How well do first-principles methods describe β-BaP2O6?

Volume
- calculated, r2SCAN: 14.06 Å³/atom
- measured: 13.95 Å³/atom (293 K, diffraction)
- measured: 14.08 Å³/atom (diffraction)